Calculated properties

CuIr [P$\bar{3}$m1, trigonal], on the lattice of RuIr by DFT-PBEsol => resistivity from phonons at 300 K (in the basal plane) 13.53 μΩ cm, resistivity from phonons at 300 K (along c) 13.05 μΩ cm, electron-phonon coupling constant λ 0.358, electrons' mean free path at 300 K 6.122 nm
Lu [P63/mmc], +2% uniaxial strain along [0001], other dimensions held by DFT (r2SCAN) => resistivity from phonons at 300 K (in the basal plane) 84.66 μΩ cm, resistivity from phonons at 300 K (along c) 36.70 μΩ cm, electron-phonon coupling constant λ 0.704, electrons' mean free path at 300 K 2.085 nm; vs experiment: unstrained Lu (P63/mmc): resistivity 76.6 μΩ cm (in the basal plane, 295 K, handbook value), resistivity 34.7 μΩ cm (single crystal, along c, 298 K), electron–phonon coupling constant 0.31
Ti$_2$AlN [P6$_3$/mmc, hexagonal], -2% biaxial strain in the (0001) plane by DFT-PBEsol (remark: doubtful) => resistivity from phonons at 300 K (in the basal plane) 14.76 μΩ cm, resistivity from phonons at 300 K (along c) 21.19 μΩ cm, electron-phonon coupling constant λ 0.238, electrons' mean free path at 300 K 9.355 nm; vs experiment: unstrained Ti2AlN (P63/mmc): resistivity 34.3 μΩ cm (300 K, residual resistivity ratio 2.8), resistivity 25 μΩ cm (ceramic)
hexagonal rhenium diboride [P6$_3$/mmc, hexagonal], +0.5% uniaxial strain along [0001] by DFT (r2SCAN) => resistivity from phonons at 300 K (in the basal plane) 12.92 μΩ cm, resistivity from phonons at 300 K (along c) 3.050 μΩ cm, electron-phonon coupling constant λ 0.234, electrons' mean free path at 300 K 17.24 nm
titanium aluminide (TiAl) [P$\bar{3}$m1, trigonal], 2 + 2 superlattice by DFT-PBEsol => resistivity from phonons at 300 K (in the basal plane) 34.31 μΩ cm, resistivity from phonons at 300 K (along c) 105.5 μΩ cm, electron-phonon coupling constant λ 0.664, electrons' mean free path at 300 K 2.971 nm; vs experiment: TiAl (P4/mmm): resistivity 31 μΩ cm (295 K); TiAl (phase not stated): resistivity 48.5 μΩ cm (fused sample)
NiCuAl$_2$ [P4/mmm, tetragonal], on the lattice of RuCuAl2 by DFT (r2SCAN) => resistivity from phonons at 300 K (in the basal plane) 8.041 μΩ cm, resistivity from phonons at 300 K (along c) 8.815 μΩ cm, electron-phonon coupling constant λ 0.329, electrons' mean free path at 300 K 15.31 nm
hexagonal close-packed yttrium by DFT-PBEsol (remark: doubtful) => resistivity from phonons at 300 K (in the basal plane) 70.97 μΩ cm; vs experiment: resistivity 72.5 μΩ cm (in the basal plane, 295 K, handbook value)
α-Ta2C [P-3m1], +3% uniaxial strain along [0001], other dimensions held by DFT (r2SCAN) => resistivity from phonons at 300 K (in the basal plane) 17.94 μΩ cm, resistivity from phonons at 300 K (along c) 15.24 μΩ cm, electron-phonon coupling constant λ 0.213, electrons' mean free path at 300 K 15.40 nm; vs experiment: unstrained Ta2C (P-3m1): resistivity 49 μΩ cm (293 K)
Ti$_2$NbCN$_2$ [I4/mmm, tetragonal], on the lattice of Ti2VCN2 by DFT-PBEsol => resistivity from phonons at 300 K (in the basal plane) 8.712 μΩ cm, resistivity from phonons at 300 K (along c) 22.33 μΩ cm, electron-phonon coupling constant λ 0.457, electrons' mean free path at 300 K 7.840 nm
ordered NbAs$_{0.5}$P$_{0.5}$ [P$\bar{6}$m2, hexagonal] by DFT (r2SCAN) (remark: doubtful) => resistivity from phonons at 300 K (in the basal plane) 41.74 μΩ cm, resistivity from phonons at 300 K (along c) 15.70 μΩ cm, electron-phonon coupling constant λ 0.090, electrons' mean free path at 300 K 18.67 nm
Ti$_2$AlC MAX phase [P6$_3$/mmc, hexagonal], +2% biaxial strain in the (0001) plane by DFT-PBEsol => resistivity from phonons at 300 K (in the basal plane) 9.111 μΩ cm, resistivity from phonons at 300 K (along c) 35.68 μΩ cm, electron-phonon coupling constant λ 0.158, electrons' mean free path at 300 K 15.00 nm; vs experiment: unstrained Ti2AlC (211 MAX phase, P63/mmc): resistivity 36 μΩ cm (300 K); unstrained Ti2AlC (P63/mmc): resistivity 36 μΩ cm (295 K)
HfV$_2$NbN$_4$ [P$\bar{6}$m2, hexagonal] by DFT-PBEsol (remark: doubtful) => resistivity from phonons at 300 K (in the basal plane) 19.22 μΩ cm, resistivity from phonons at 300 K (along c) 159.1 μΩ cm, electron-phonon coupling constant λ 0.209, electrons' mean free path at 300 K 10.20 nm
TiVGe$_2$ [P4/mmm, tetragonal] by DFT-PBEsol (remark: doubtful) => resistivity from phonons at 300 K (in the basal plane) 121.6 μΩ cm, resistivity from phonons at 300 K (along c) 84.44 μΩ cm, electron-phonon coupling constant λ 1.013, electrons' mean free path at 300 K 1.503 nm
MoTiN$_2$ [P$\bar{6}$m2, hexagonal], on the lattice of HfTiN2 by DFT-PBEsol (remark: doubtful) => resistivity from phonons at 300 K (in the basal plane) 70.77 μΩ cm, resistivity from phonons at 300 K (along c) 82.60 μΩ cm, electron-phonon coupling constant λ 1.371, electrons' mean free path at 300 K 1.276 nm
hcp Mg [P63/mmc], at 2 GPa by DFT (r2SCAN) => resistivity from phonons at 300 K (in the basal plane) 4.020 μΩ cm, resistivity from phonons at 300 K (along c) 3.569 μΩ cm, electron-phonon coupling constant λ 0.210, electrons' mean free path at 300 K 29.22 nm; vs experiment: Mg (P63/mmc) at ambient pressure: resistivity 3.94 μΩ cm (single crystal, along c, 300 K); Mg (hcp, P63/mmc) at ambient pressure: resistivity 4.5 μΩ cm (in the basal plane, 293 K), electron–phonon coupling constant 0.29 (tunnelling, proximity tunnel effect)
AlB2-type VB2 [P6/mmm] by DFT-PBEsol => resistivity from phonons at 300 K (in the basal plane) 8.398 μΩ cm, resistivity from phonons at 300 K (along c) 6.304 μΩ cm, electron-phonon coupling constant λ 0.306, electrons' mean free path at 300 K 9.912 nm; vs experiment: resistivity 13 μΩ cm (295 K, handbook value)